Computed values

CuAg5Sb2 (Pmm2, #25)
functional: PW91
electronic DOS in a window of about ±0.2 eV centered on the Fermi energy: 0.259 states/eV per atom

anatase hafnia
functional: GGA-PBE
remark: without LO-TO splitting
top zone-centre optical mode: 639 cm-1
measured: HfO2 (P21/c): highest zone-centre phonon = 773 cm⁻¹ (Raman scattering)

Zr2Sr2P3Cl3 (Amm2, #38)
functional: PET-OMAD-S (machine-learned potential)
remark: without LO-TO splitting
top zone-centre optical mode: 400 cm-1

TeMoO6 (P4/mmm, #123)
functional: GGA-PBE
lattice constant a: 5.373 Å
unit cell dimension c: 3.801 Å
theoretical density: 4.835 g/cm³
mean nearest-neighbour distance: 1.898 Å
shortest Mo nearest-neighbour distance: 1.896 Å
longest Mo–neighbour distance in the first coordination sphere: 1.900 Å